First-principles data

With DFT-HSE06, we obtain for AuCoTe2 (P6_3/mmc) a theoretical energy band gap of 0.00 eV.
With LDA+SOC, we obtain for Fe2As2O7 (C2/m) (at the lattice parameters of Fe2P2O7) a net spin moment of 0.73 Bohr magnetons per atom.
With MS2, we obtain for WRu2Ir (P4/mmm) a density of states N(E) averaged over approximately E_F ± 0.2 eV of 0.636 states/eV per atom and a Fermi-surface average of v_F of 4.961 10⁵ m/s.
Measurements on ZrPdSn (F-43m) find a volume of 21.05 Å³/atom (diffraction). With MACE-MPA-0 (machine-learned potential), we obtain for ZrPdSn (P63mc) a mean atomic volume of 20.4 Å3/atom.
Calculations on La3YPSbBi2 (Pm) with DFT-PBEsol yield a formation enthalpy of -1.19 eV atom⁻¹.
With r2SCAN+D3(BJ), we obtain for Ag2ScInS4 (I-4) (+2.4% shear strain between [001] and [100]) a strain energy of 0.620 meV/atom and a shear component of the stress tensor of 0.347 GPa.
Calculations on Ru3HgSiGe (I4/mmm) with PET-OMat-S (machine-learned potential) yield a formation enthalpy of -0.11 eV atom⁻¹.
Calculations on ZrSi2C3 (Imm2) (-1.2% biaxial strain parallel to (100)) with DFT-r2SCAN yield a strain energy of 5.314 meV/atom and an avg. in-plane stress (+ = tension) of -5.853 GPa.
With DFT-PBEsol, we obtain for LaIr2B2C (I4/mmm) a basal-plane ρ_e-ph at 300 K of 12.41 micro-ohm cm, a phonon-limited resistivity along the c axis at 300 K of 20.71 micro-ohm cm, an electron-phonon coupling constant λ of 0.328 and an electron MFP at 300 K of 9.768 nm.
With DFT-r2SCAN, we obtain for CsK3Cl4 (Cmmm) a one-third of the trace of the high-frequency dielectric tensor of 2.278 and a static refractive index n(0) averaged over directions of 1.509.
With DFT-r2SCAN, we obtain for rhombohedral trinickel diselenide (R32) a c-axis resistivity scaling figure of merit (ρ_0λ) of 18.27 10⁻¹⁶ Ω m².
With DFT-PBEsol, we obtain for Ga4P2AsSb (Pmm2) an average electron effective mass of 0.06 m_0.
Calculations on V8Ir (I4/mmm) with DFT-HSE06 yield a formation enthalpy of -0.30 eV atom⁻¹.
Calculations on FeRu3Ga12 (Amm2) with evGW0@r2SCAN yield a theoretical E_g^dir of 0.618 eV.
Calculations on Mg3HgS2Se2 (R3m) with SevenNet-0 (machine-learned potential) (remark: without LO-TO splitting) yield a highest optical phonon frequency at Γ of 338 cm⁻¹.
Calculations on Mn5Co (P-62m) with DFT-PBEsol yield a mean atomic volume of 10.2 Å3/atom.
Calculations on K2TlTaSe4 (I-42m) (-3.6% (001) biaxial strain, out-of-plane dimension fixed) with PET-OMat-S (machine-learned potential) yield a strain energy of 10.81 meV/atom and an avg. in-plane stress (+ = tension) of -1.571 GPa.
As measured, BAs (zincblende, F-43m) at ambient pressure has a refractive index of 3.04 (at 908 nm). With DFT-r2SCAN, we obtain for cubic boron arsenide (at a pressure of 3 GPa) a one-third of the trace of the high-frequency dielectric tensor of 9.245, a static refractive index n(0) averaged over directions of 3.041 and an optical birefringence (extraordinary minus ordinary) of 0.000.
Calculations on SrLiSi (P63/mmc) with DFT-r2SCAN yield a formation enthalpy of -0.26 eV atom⁻¹.
Calculations on AlGaSi2O6 (P31m) with DFT-PBEsol yield a formation enthalpy of -2.55 eV atom⁻¹.
Calculations on YPd2Al3 (P6/mmm) (+1.5% biaxial strain parallel to (10-10)) with DFT-PBEsol yield a density of states N(E) averaged over approximately E_F ± 0.2 eV of 0.417 states/eV per atom, a strain energy of 5.962 meV/atom and an avg. in-plane stress (+ = tension) of 3.637 GPa.
Calculations on BaCa3Pd (I4mm) with PET-OMat-S (machine-learned potential) (remark: without LO-TO splitting) yield a highest optical phonon frequency at Γ of 183 cm⁻¹.
With PBEsol0, we obtain for InMnGaF6 (P312) (+1.5% biaxial strain parallel to (0001)) a net spin moment of 0.56 Bohr magnetons per atom.
With DFT (LDA), we obtain for ScTi (P-3m1) (SL with (m, n) = (2, 2)) a mean atomic volume of 19.0 Å3/atom.
With r2SCAN+SOC, we obtain for AuCrO2 (P6_3/mmc) (remark: not the ground state) a net spin moment of 0.75 Bohr magnetons per atom.
With DFT-PBEsol, we obtain for Cd3Zn2Te5 (R3m) (+3% uniaxial strain along [11-20], other dimensions held) a strain energy of 5.846 meV/atom and a σ_uniaxial (tensile > 0) of 1.931 GPa.
With DFT-HSE06, we obtain for ZrMn2O6 (P-31m) (at 7.5 GPa) (remark: not the ground state) a ΔV/V_0 of -2.923 %.
When unstrained SiC (wurtzite, P63mc) is measured, the refractive index is 2.648 (at 589.5 nm). Calculations on SiC (silicon carbide) (P3m1) (+1.5% biaxial strain parallel to (11-20)) with G0W0+BSE yield a RI at 589 nm (incl. excitons) of 2.673.
With rVV10, we obtain for H2InBr5 (P1) (at the lattice parameters of H2GaBr5) a frequency of the lowest Γ-point optical mode (negative values denote imaginary frequencies) of 41.54 cm⁻¹.
Calculations on Sc2AgSi2 (P4/mbm) with LDA (VWN) yield a theoretical energy band gap of 0.00 eV.
With AM05, we obtain for HfZrMn4 (F-43m) (+0.5% strain applied along the [110] axis) a net spin moment of 0.46 Bohr magnetons per atom.
Calculations on SrTi2Pt2 (I4/mmm) with vdW-DF-C09 yield a density of states N(E) averaged over approximately E_F ± 0.2 eV of 0.671 states/eV per atom.